| crystal | symmetry | case | theory | remark | V/N [Å^3/atom] | experiment |
|---|---|---|---|---|---|---|
| SO2 | P1 | at 2 GPa | rVV10 | - | 15.4 | SO2 (Aea2) at ambient pressure: volume 18.45 Å³/atom (143 K, diffraction) |
| α-bismuth(III) oxide | P21/c, no. 14 | pressure: 10 GPa | PET-OMat-S (machine-learned potential) | - | 15.1 | Bi2O3 (P21/c) at ambient pressure: volume 16.47 Å³/atom (diffraction) |
| tetragonal LiClF | I4/mmm, no. 139 | - | GGA-PBEsol | - | 14.6 | - |
| B1 cesium bromide | - | - | r2SCAN meta-GGA | - | 49.0 | - |
| cubic Ca6ZrSe8 | Fm-3m, no. 225 | - | PET-OMat-S+D3(BJ) (machine-learned potential) | - | 26.4 | - |
| tetragonal ZnIn2Te4 (zinc indium telluride) | I-4, no. 82 | - | rev-vdW-DF2 | - | 34.6 | - |
| tetragonal SrMg3S4 | P4/mmm, no. 123 | - | SCAN | - | 20.4 | - |
| monoclinic V2Pd8NiRu | C2/m, no. 12 | +0.8% strain applied along the [010] axis | HSE06 hybrid DFT | - | 13.9 | - |
| tetragonal CaAg2In | I4/mmm, no. 139 | - | optB88-vdW | - | 21.8 | - |
| BaMg4Ga2Pb | P4/mmm | - | PET-OMAD-S (machine-learned potential) | - | 25.7 | - |
| InGa2AlSb4 | P-42m | +2% biaxial strain in the (001) plane | r2SCAN+rVV10 | - | 30.8 | - |
| monoclinic RbC2N2Br | C2/m, no. 12 | ε_biax = -0.75% in the (001) plane | GGA-PBEsol | - | 28.2 | - |
| cubic YbWF6 | Fm-3m, no. 225 | - | GGA-PBEsol | - | 18.6 | - |
| monoclinic TaWMo2 | C2/m, no. 12 | - | r2SCAN+D3(BJ)-ATM+SOC | - | 16.1 | - |
| tetragonal Mg2ZnSeTe2 | I-4m2, no. 119 | - | LAK | - | 30.4 | - |
| tetragonal LiSr2AgO4 | P4/mmm, no. 123 | - | SevenNet-0 (machine-learned potential) | - | 14.3 | - |
| hexagonal Ti3Rh2CoAl3 | P-62m, no. 189 | - | MACE-MPA-0 (machine-learned potential) | - | 14.8 | - |
| Sr2Fe2OS2H2 | I4/mmm | - | HSE06 hybrid DFT | - | 16.2 | - |
| orthorhombic Sc2IrNi | Cmmm, no. 65 | - | GGA-PBEsol | - | 15.7 | - |
| orthorhombic MnFeSi8 | Cmmm, no. 65 | - | HSE12s | doubtful: the cell isn't fully relaxed | 14.2 | - |
| trigonal HfSnPtSe6 | P312, no. 149 | - | vdW-DF | - | 28.3 | - |
| rhombohedral GeSe2 (germanium diselenide) | R-3m, no. 166 | - | rev-vdW-DF2 | - | 23.4 | - |
| tetragonal KNaCd2As2 | P4mm, no. 99 | - | PET-OMat-S (machine-learned potential) | - | 26.8 | - |
| trigonal La3P2S | P-3m1, no. 164 | - | GGA-PBEsol | - | 26.0 | - |
| hexagonal ZrSi2 (zirconium disilicide) | P6422, no. 181 | - | r2SCAN meta-GGA | - | 16.6 | ZrSi2 (Cmcm): volume 16.71 Å³/atom (diffraction) |
| rhombohedral Y2SeH4 | R-3m, no. 166 | - | r2SCAN-L | - | 12.5 | - |
| cubic La7In | Fm-3m, no. 225 | +3% strain applied along the [110] axis | PET-MAD-S 1.6 (machine-learned potential) | doubtful: this method may have relaxed the cell to another structure than the given one | 33.9 | - |
| monoclinic TaNbPt2 | C2/m, no. 12 | ε_biax = +2.4% in the (001) plane | PET-MAD-S 1.6 (machine-learned potential) | - | 16.7 | - |
| trigonal SrAl2C2 | P-3m1, no. 164 | ε_biax = -0.5% in the (0001) plane | GGA-PBEsol | - | 13.8 | - |
| tetragonal Hf2PdIn | P4/mmm, no. 123 | - | PET-OMat-S (machine-learned potential) | - | 19.8 | - |
| Zr3PtAl3Si2 | P-62m | - | vdW-DF3-opt1 | - | 17.0 | - |
| cubic SrZn2Y | Fm-3m, no. 225 | - | DFT-LDA | - | 23.3 | - |